Calculated properties

Calculations on orthorhombic CdMg5O6 [Amm2] (in the Mg5ZnO6 lattice) with HSE06 yield a calculated bandgap of 3.10 eV. With PBEsol, we obtain for monoclinic Pt3Ti2 [C2/m] (remark: without LO-TO splitting) a maximum zone-center phonon frequency (no LO-TO splitting) of 285 1/cm. With HSE06, we obtain for monoclinic AlLaLi2Te4 [P2/m] a calculated smallest direct gap of 0.822 eV. Calculations on cubic NSc (under biaxial strain of -3% in the (110) plane) with optB88-vdW (remark: without LO-TO splitting) yield a maximum zone-center phonon frequency (no LO-TO splitting) of 379 1/cm. In the lab, NSc (Fm-3m) shows a highest zone-centre phonon of 340.7 cm⁻¹ (film, spectroscopic ellipsometry). Calculations on ZnBe4SSe4 [I-4m2] with DD-r²SCANH yield a calculated bandgap of 3.89 eV. With r2SCAN, we obtain for rhombohedral Ba2LaO6Ru [R-3] (remark: not the ground state) a ΔEf of -2.65 eV/atom. With CHGNet 0.3.0 (machine-learned potential), we obtain for monoclinic AlIn3P4 [Pm] a lowest ω_opt(Γ) (< 0 if imaginary) of 20.78 1/cm. With HSE06, we obtain for tetragonal AlGeLa [I4_1md] a calculated bandgap of 0.00 eV. When AlGeLa (I41md) is measured, the band gap is 0 eV (a metal, no gap).